We ran PBE on Ga5InAs3Sb3 (P3m1) (remark: doubtful: it includes the strain energy of another functional's geometry) and found that its ΔEf is -0.17 eV/atom.
In the lab, BP (F-43m) shows a smallest direct gap of 4.25 eV (film, photo- and electroreflectance). We ran GW (G0W0@PBE) on wurtzite BP (P63mc) (+2% biaxial (0001) strain at constant perpendicular cell length) and found that its calculated Eg (direct) is 3.477 eV.
We ran HSE06@PBE on AlInO3 (R3c) ((11-20) in-plane biaxial strain of -0.5%) and found that its calculated energy band gap is 4.05 eV.
We ran PET-MAD-S 1.6+D3(BJ) (machine-learned potential) on GaInS3 (Cm) ((010) in-plane biaxial strain of +1.5%) and found that its cell volume per atom is 21.5 Å³ per atom.